First-principles data

Bi2O2Se [I4/mmm], +1.5% (001) biaxial strain / DFT-r2SCAN / average electron effective mass: 0.18 mₑ [observed: unstrained Bi2O2Se (body-centred tetragonal, I4/mmm): electron mass 0.14 m_e (single crystal, in the basal plane, 10 K, ARPES)]
VZrTi2N4 (vanadium zirconium titanium nitride) [P4/mmm] / PET-OMat-S (machine-learned potential) / B0: 249 GPa